DFT results

When AlFeLa2O6 (space group R-3) is calculated with r2SCAN+U, the formation energy per atom is -3.26 eV/atom.
As measured, TiP (hexagonal, P63/mmc) has a formation enthalpy of -283 kJ/mol (298 K). We ran PBEsol on titanium phosphide (TiP) (space group P63/mmc) and found that its formation energy per atom is -1.22 eV/atom.
When LiMg2Si (space group Fm-3m) is calculated with r2SCAN, the formation energy per atom is -0.03 eV/atom.
When CoLiH3 (space group Pm-3m) is calculated with PBE, the formation energy per atom is -0.19 eV/atom.
We ran r2SCAN+rVV10 on lithium yttrium bromide (Li3YBr6) (space group C2/m) and found that its formation energy per atom is -1.89 eV/atom.
When HgGeSe3 (space group C2221) is calculated with r2SCAN+rVV10, the formation energy per atom is -0.27 eV/atom.
We ran r2SCAN+rVV10 on Sc2CCl (space group P63/mmc) and found that its formation energy per atom is -1.45 eV/atom.
When PbTlTe2Br2 (space group P4mm) is calculated with r2SCAN+rVV10, the formation energy per atom is -0.64 eV/atom.
We ran r2SCAN on MoErC2 (space group Pnma) and found that its formation energy per atom is -0.42 eV/atom.
When ZrPtSe4 (space group P-3m1) is calculated with r2SCAN+rVV10, the formation energy per atom is -0.99 eV/atom.
When GaLiPo2 (space group I-42d) is calculated with r2SCAN+rVV10, the formation energy per atom is -0.48 eV/atom.
When NaSbF6 (Fm-3m) is measured, the formation enthalpy is -2060 kJ/mol (298 K). When sodium hexafluoroantimonate (NaSbF6) (space group P312) is calculated with r2SCAN, the formation energy per atom is -2.73 eV/atom.
We ran r2SCAN on TcCePN (space group P4/nmm) and found that its formation energy per atom is -1.21 eV/atom.
We ran r2SCAN on BiLi7O6 (space group R3m) and found that its formation energy per atom is -1.81 eV/atom.
When PaCaP2 (space group R-3m) is calculated with r2SCAN, the formation energy per atom is -1.45 eV/atom.
In experiments on TlAgTe (Pnma), the formation enthalpy is -64 kJ/mol (at 298 K, by electromotive force measurements). We ran r2SCAN+rVV10 on TlAgTe (space group Pnma) and found that its formation energy per atom is -0.24 eV/atom.
When AlCuSc2 (space group Fm-3m) is calculated with r2SCAN+rVV10, the formation energy per atom is -0.35 eV/atom.
When ordered Sn0.5Si0.5N (space group Cmce) is calculated with r2SCAN, the formation energy per atom is -0.44 eV/atom.
When B2 nickel beryllide is calculated with r2SCAN, the formation energy per atom is -0.46 eV/atom.
We ran r2SCAN+rVV10 on calcium zirconium borate (CaZr(BO3)2) (space group R-3c) and found that its formation energy per atom is -3.19 eV/atom.
We ran r2SCAN on Cu2Mg5Ge (space group I4/mcm) and found that its formation energy per atom is -0.10 eV/atom.
When SrLiN (space group R3m) is calculated with r2SCAN+rVV10, the formation energy per atom is -0.55 eV/atom.
We ran r2SCAN on FrUTaO6 (space group Imma) (no spin) and found that its formation energy per atom is -3.08 eV/atom.
We ran r2SCAN on SnW3O9 (space group P6/mmm) and found that its formation energy per atom is -2.11 eV/atom.